- Hf7TiSn8O32 in Fmmm: HSE06 with spin-orbit coupling HSE06+SOC band gap 4.04 eV, valence-band-edge spin splitting calculated with HSE06 0.000 meV, HSE06 linear spin-splitting constant α_VBM 0.00 eV Å, HSE06 Rashba fraction of the VBM spin texture 0.00 %, HSE06 spin-splitting energy ΔE at the CBM 0.000 meV, linear-in-k spin-splitting parameter of the conduction band edge from HSE06 0.00 eV Å
- Bi3SbTe6 in P21/m: HSE06 with spin-orbit coupling HSE06+SOC band gap 0.48 eV, valence-band-edge spin splitting calculated with HSE06 0.000 meV, HSE06 linear spin-splitting constant α_VBM 0.00 eV Å, HSE06 Rashba fraction of the VBM spin texture 0.00 %, HSE06 spin-splitting energy ΔE at the CBM 0.000 meV, linear-in-k spin-splitting parameter of the conduction band edge from HSE06 0.00 eV Å
- ordered Bi2Te1.5S1.5 in R3m: HSE06 with spin-orbit coupling HSE06+SOC band gap 0.00 eV; vs experimental value: Bi2Te1.5S1.5 (alloy, R-3m): band gap = 0.2 eV (ARPES at 10-80 K)
- Al15Si8BiSe8 in C2: HSE06 with spin-orbit coupling HSE06+SOC band gap 1.33 eV, valence-band-edge spin splitting calculated with HSE06 93 meV, HSE06 spin-splitting energy ΔE at the CBM 30 meV, ΔE_valley (VBM, HSE06) 0.000 meV, Eg^dir − Eg (HSE06+SOC) 0.33 eV
- PbMg3Ga8Sn4N16 in I-4m2: HSE06 with spin-orbit coupling HSE06+SOC band gap 0.50 eV, valence-band-edge spin splitting calculated with HSE06 0.000 meV, HSE06 linear spin-splitting constant α_VBM 0.01 eV Å, HSE06 Rashba fraction of the VBM spin texture 0.00 %, HSE06 spin-splitting energy ΔE at the CBM 0.000 meV, linear-in-k spin-splitting parameter of the conduction band edge from HSE06 0.02 eV Å
- Ag2CuPTe4 in I-4: HSE06 with spin-orbit coupling HSE06+SOC band gap 0.33 eV, ΔSO (HSE06+SOC) 0.723 eV, valence-band-edge spin splitting calculated with HSE06 23 meV, HSE06 linear spin-splitting constant α_VBM 0.60 eV Å, HSE06 Rashba fraction of the VBM spin texture 0.00 %, fraction of the valence-band-edge spin texture along a single axis (HSE06) 50 %
- antiperovskite Mg3SbN: HSE06 with spin-orbit coupling HSE06+SOC band gap 1.25 eV, ΔSO (HSE06+SOC) 0.517 eV, valence-band-edge spin splitting calculated with HSE06 0.000 meV, HSE06 linear spin-splitting constant α_VBM 0.00 eV Å, HSE06 Rashba fraction of the VBM spin texture 0.00 %, HSE06 spin-splitting energy ΔE at the CBM 0.000 meV; vs experimental value: Mg3SbN (Pm-3m): smallest direct gap = 1.3 eV (film, 295 K, optical absorption onset)
- Sr5Bi3N in I4/mcm: HSE06 with spin-orbit coupling HSE06+SOC band gap 0.84 eV, valence-band-edge spin splitting calculated with HSE06 0.000 meV, HSE06 linear spin-splitting constant α_VBM 0.00 eV Å, HSE06 Rashba fraction of the VBM spin texture 0.00 %, HSE06 spin-splitting energy ΔE at the CBM 0.000 meV, linear-in-k spin-splitting parameter of the conduction band edge from HSE06 0.00 eV Å
- Al4C2SeS in I-4: HSE06 with spin-orbit coupling HSE06+SOC band gap 2.24 eV, ΔSO (HSE06+SOC) 0.123 eV, valence-band-edge spin splitting calculated with HSE06 0.000 meV, HSE06 linear spin-splitting constant α_VBM 0.00 eV Å, HSE06 Rashba fraction of the VBM spin texture 0.00 %, HSE06 spin-splitting energy ΔE at the CBM 0.000 meV
- CdSnSbP in Cc: HSE06 with spin-orbit coupling HSE06+SOC band gap 0.49 eV, ΔSO (HSE06+SOC) 0.450 eV, valence-band-edge spin splitting calculated with HSE06 23 meV, HSE06 linear spin-splitting constant α_VBM 1.40 eV Å, HSE06 Rashba fraction of the VBM spin texture 77 %, fraction of the valence-band-edge spin texture along a single axis (HSE06) 91 %
- Ga16BiAs11P4 in I-42m: HSE06 with spin-orbit coupling HSE06+SOC band gap 1.17 eV, valence-band-edge spin splitting calculated with HSE06 0.000 meV, HSE06 linear spin-splitting constant α_VBM 0.05 eV Å, HSE06 Rashba fraction of the VBM spin texture 0.00 %, fraction of the valence-band-edge spin texture along a single axis (HSE06) 50 %, overall uniaxial spin fraction at the valence band maximum in HSE06 50 %